Computed values

rubidium zirconium bromide Rb₂ZrBr₆ (I4/m, #87) / r²SCAN / unit-cell parameter a 7.563 Å / lattice constant c 10.97 Å
barium scandium tantalum oxide Ba₃ScTa₂O₉ (P3̄m1, #164), N_O (next to 2 Ta), 1 in 18 / r²SCAN / unit-cell parameter a 5.816 Å / lattice constant c 7.127 Å / average of the 2 shortest interatomic distances from the doping site 1.990 Å / volume change per atom 0.186 %
Ge4 Si5 Sn3 (Pm, #6), As_Ge (next to 2 Ge and 2 Si), 1 in 8 / r²SCAN / unit-cell parameter a 7.172 Å / b-axis length 4.107 Å / lattice constant c 10.00 Å / average of the 4 shortest interatomic distances from the doping site 2.544 Å / volume change per atom 0.512 %
tantalum manganese germanide TaMnGe (P6̄2m, #189) / GGA-PBEsol / unit-cell parameter a 6.413 Å / lattice constant c 3.530 Å / mass density 12.22 g/cm^3 / avg. NN distance rNN 2.474 Å / minimum nearest-neighbour distance 2.371 Å
Gd2O3 (Ia-3), Er substituting for Gd (site 2 of 2), 1 in 16 / GGA-PBEsol / unit-cell parameter a 10.71 Å / average of the 6 shortest interatomic distances from the doping site 2.269 Å / volume change per atom -0.438 %
vanadium tantalum molybdenum sulfide V₂TaMoS₈ (Pmm2, #25), I_S (site 4 of 4), 1 in 16 / r2SCAN+D3(BJ) / unit-cell parameter a 3.238 Å / b-axis length 12.35 Å / lattice constant c 5.612 Å / average of the 3 shortest interatomic distances from the doping site 2.727 Å / volume change per atom 3.560 %
intermetallic SrYPb₆ (Fm3̄m, #225) / r²SCAN / unit-cell parameter a 9.854 Å
L12 MnNi₃ (Pm3̄m, #221), Ir_Ni, 1 in 24 / r²SCAN / unit-cell parameter a 3.562 Å / average of the 12 shortest interatomic distances from the doping site 2.551 Å / volume change per atom 1.191 %
ordered CaIr₂Ga₁.₅Al₀.₅ (P4̄m2, #115) / r²SCAN / unit-cell parameter a 4.211 Å / lattice constant c 10.21 Å
Cd4Zn4S7Te (Pm) / r²SCAN / unit-cell parameter a 9.663 Å / b-axis length 4.010 Å / lattice constant c 9.665 Å
titanium gallium carbide Ti₅Ga₂C₃ (R3̄m, #166) / r²SCAN / unit-cell parameter a 3.075 Å / lattice constant c 47.40 Å
Ga3N2P (R3) / HSE / unit-cell parameter a 5.904 Å / lattice constant c 16.77 Å
O9 S2 U1 (P1̄, #2), N_O (site 2 of 9), 2.78% N / GGA-PBEsol / unit-cell parameter a 6.603 Å / b-axis length 6.875 Å / lattice constant c 8.106 Å / mean dopant–nearest-neighbour distance 1.786 Å / volume change per atom -0.112 %
intermetallic MnFePtNi₅ (Pmmm, #47) / r²SCAN / unit-cell parameter a 3.583 Å / b-axis length 5.108 Å / lattice constant c 5.130 Å
copper mercury tin sulfide Cu₂HgSnS₄ (I4̄2m, #121) / r²SCAN / unit-cell parameter a 5.589 Å / lattice constant c 10.93 Å [experiment: a = 5.577 Å (powder X-ray diffraction)]
Ge2 Ni6 Si1 (P6̄2m, #189) / GGA-PBEsol / unit-cell parameter a 6.421 Å / lattice constant c 2.841 Å
ordered AgSn₀.₅Si₀.₅Te₂ (Fmm2, #42), Cu_Sn, 1 in 4 / r²SCAN / unit-cell parameter a 8.506 Å / b-axis length 9.868 Å / lattice constant c 12.07 Å / average of the 4 shortest interatomic distances from the doping site 2.801 Å / volume change per atom -1.119 %
scandium vanadate (C2/c, #15) / HSE / unit-cell parameter a 4.837 Å / lattice constant c 10.64 Å
vanadium ruthenium molybdenum oxide VRuMo₂O₁₀ (P4, #75) / GGA-PBEsol / unit-cell parameter a 6.798 Å / lattice constant c 3.792 Å
zirconium titanium nitride ZrTi₂N₃ (P3̄m1, #164), Bi_Zr, 1 in 8 / r²SCAN / unit-cell parameter a 3.095 Å / lattice constant c 15.20 Å / average of the 6 shortest interatomic distances from the doping site 2.372 Å / volume change per atom 1.600 %
As4 Ni3 Pd1 Ti1 Zr2 (Pm, #6), Ir_Pd, 1 in 4 / r²SCAN / unit-cell parameter a 6.394 Å / b-axis length 3.793 Å / lattice constant c 7.296 Å / average of the 10 shortest interatomic distances from the doping site 2.738 Å / volume change per atom -0.289 %
intermetallic CaAl₄ (I4/mmm, #139), Sc_Ca, 1 in 9 / r²SCAN / unit-cell parameter a 4.308 Å / lattice constant c 11.19 Å / average of the 16 shortest interatomic distances from the doping site 3.389 Å / volume change per atom -1.205 %
intermetallic CuHf₂Bi₃ (P4̄m2, #115), Hg_Cu, 1 in 4 / r²SCAN / unit-cell parameter a 4.057 Å / lattice constant c 8.738 Å / average of the 8 shortest interatomic distances from the doping site 3.052 Å / volume change per atom 1.831 %
TaPtS2Se2 (Cm) / r2SCAN+D3(BJ) / unit-cell parameter a 13.20 Å / b-axis length 3.506 Å / lattice constant c 5.992 Å / mass density 7.995 g/cm^3 / avg. NN distance rNN 2.435 Å / lattice angle β of the conventional cell 116.4 deg